## rhombohedral KNbO3 [R3m], +1% biaxial strain in the (10-10) plane, other dimensions held
vdW-DF results
strain-induced change in total energy: 1.919 meV atom⁻¹
average in-plane stress (σxx + σyy)/2 (tensile > 0): 2.106 GPa

## CaCdO2 [Pnma]
r2SCAN results
remark: without LO-TO splitting
ω_max(Γ): 598 cm-1

## PbNb2O6 [C2/m], -1.5% biaxial strain in the (001) plane
PBEsol results
atomic volume: 14.5 Å^3/atom
measured: unstrained PbNb2O6 (R3m): volume = 13.62 Å³/atom (diffraction)

## Ca3P2O8 [C2/m]
PBEsol results
remark: doubtful: it relaxed to a cell whose proportions differ from the given one's by over 8%
atomic volume: 11.3 Å^3/atom
measured: Ca3P2O8 (R-3m): volume = 11.42 Å³/atom (diffraction)

## 8H-SiC [P6_3mc], uniaxially strained by -3% along [1-100]
PBEsol results
computed minimum direct band gap: 2.644 eV
measured: unstrained SiC (cubic, F-43m): smallest direct gap = 6.0 eV (300 K)

## HfZrW4 [F-43m]
TPSS results
mean density of states in a window of roughly ±0.2 eV centred on EF: 0.426 states/eV per atom

## Y2Pt2Cu [Immm]
PET-OMat-S (machine-learned potential) results
E_f: -0.97 eV atom⁻¹

## CrFeCoSi [F-43m]
r2SCAN results
remark: without LO-TO splitting
ω_max(Γ): 337 cm-1